Calculated properties

PdBaAs (P-6m2) was studied in GGA-PBEsol (remark: without LO-TO splitting), where its highest-frequency Γ mode without LO–TO splitting equals 211 cm^-1. Within GGA-PBEsol, CdZn2S2Se (P3m1) is found to have a mean atomic volume of 22 Å³/atom. Within WC, Lu4S4TeSe (C2/m) is found to have an electron effective mass of 0.35 mₑ. Within SCAN0, Cd2HgSe2Te (P3m1) is found to have a theoretical E_gap of 1.0 eV. Within GGA-PBEsol, Sn6S5Se (P-3m1) is found to have a Hill shear modulus of 32.95 GPa, an aggregate Young's modulus Y (VRH) of 83.70 GPa, a C11 of 103.5 GPa, a C12 of 31.54 GPa, a C13 of 47.62 GPa and a C33 of 85.60 GPa. Within r2SCAN meta-GGA, InGa5P6 (P3m1) is found to have an electron effective mass of 0.19 mₑ. GaPSiSe (P3m1) was studied in rev-vdW-DF2, where its lowest ω_opt(Γ) (< 0 if imaginary) equals 78.48 cm^-1. In2Si (I4/mcm) was studied in HSE06 hybrid DFT, where its mean atomic volume equals 23 Å³/atom. Within r2SCAN+rVV10, Pt2NiRu5 (I4/mmm) (using the Co2NiRu5 cell parameters) is found to have a DOS within ~0.2 eV of EF of 1.079 states/eV per atom. Hf5Pd3 (P4/mmm) was studied in SCAN (remark: doubtful: it includes the strain energy of another functional's geometry), where its enthalpy of formation equals -0.6 eV/atom. Within r2SCAN+D3(BJ), 3R-MoSe2 (uniaxial strain ∥ [11-20]: -3%) (remark: without LO-TO splitting) is found to have a highest-frequency Γ mode without LO–TO splitting of 357 cm^-1. As measured, MoSe2 (bilayer, P63/mmc) has a highest zone-centre phonon of 354 cm⁻¹ (few layers, 2 layers, 4 K, near-resonant Raman). Within GGA-PBEsol, HfZrGe2As2 (P4mm) is found to have a mean atomic volume of 18 Å³/atom. Ba2SrS3 (P-3m1) was studied in GGA-PBEsol, where its theoretical minimum direct band gap equals 2.274 eV. Within HSE06 hybrid DFT, Co3Ni (Pm-3m) is found to have a DOS within ~0.4 eV of EF of 0.421 states/eV per atom, a spin polarization P close to the Fermi level of -48.22 % and a maximum local spin moment of 2.079 Bohr magnetons. Within HSE06 hybrid DFT, Zn2SnSiN4 (I-4) is found to have a theoretical minimum direct band gap of 2.849 eV. LaLuO3 (Pnma) (uniaxial strain ∥ [100]: -2%) was studied in GGA-PBEsol (remark: without LO-TO splitting), where its highest-frequency Γ mode without LO–TO splitting equals 638 cm^-1.